First-principles data

At the r²SCAN level, monoclinic Na2O5SiZr (P21/c, #14) shows a cell volume per atom of 12.6 Å3/atom. Experiment gives it a volume of 12.52 Å³/atom (diffraction).
At the r²SCAN level, NiPdGa (Pnma) shows an abs. cross section per particle volume (small sphere in water, 400–700 nm) of 19 μm²/μm³ and an abs. cross section per particle volume (small sphere in water, 700–1350 nm) of 4.7 μm²/μm³.
According to r2SCAN+rVV10, monoclinic C12H6Br4O4S (C2/c, #15) has an electron effective mass along [101] of 1.3 m_e, an electron effective mass at 23° from [10−1] of 27 m_e and a me*[010] of 48 m_e.
According to r²SCAN, tetragonal MnPd3Pt12 (P4/mmm, #123) has a cell volume per atom of 15.1 Å3/atom.
At the r²SCAN level, orthorhombic PtZn5 (Cmmm, #65) shows an enthalpy of formation of -0.27 eV/atom.
According to r2SCAN+rVV10, tetragonal ordered RbMg0.5Cd0.5As (P-4m2, #115) has a hydrostatic pressure coefficient of the energy gap of 97.1 meV/GPa, a theoretical band gap volume deformation potential of -2.78 eV, a theoretical V(∂Eg^dir/∂V) of -3.26 eV and a hydrostatic bulk modulus of 28.6 GPa.
According to r²SCAN, monoclinic Nb4O8Sr (Cm, #8) has a dNN(Nb–O) of 1.94 angstrom and a dNN(Sr–O) of 2.35 angstrom.
According to r²SCAN, tetragonal AlGa4Y2Zn3 (P-4m2, #115) has a reflection dip wavelength λ_dip of 450 nm and a reflectance R(λ_dip) of 56 %.
At the r2SCAN+U+rVV10 level, UTiBr6 (C2/m) shows an electron effective mass along [101] of 0.79 m_e and a me*[010] of 46 m_e.
According to r²SCAN, orthorhombic Al8La3Mg3 (Immm, #71) has a mean atoms-in-molecules (AIM) charge on La of 1.22 e, a mean atoms-in-molecules (AIM) charge on Mg of 1.12 e and a mean atoms-in-molecules (AIM) charge on Al of -0.88 e.
At the r2SCAN+rVV10 level, Ba3SrBi2S (Immm) shows a dNN(Sr–S) of 2.78 angstrom, a dNN(Ba–S) of 2.88 angstrom and a dNN(Ba–Bi) of 3.52 angstrom.
At the r2SCAN+U shifted to the HSE06 gap level, monoclinic B5NdNiO10 (P21/c, #14) shows a static refractive index n(0) of 1.76, an electronic contribution to the dielectric constant of 3.09, a 589 nm refractive index of 1.77, a double refraction at long wavelengths of 0.043, a birefringence at 589 nm of 0.045 and a reciprocal dispersive power of 68.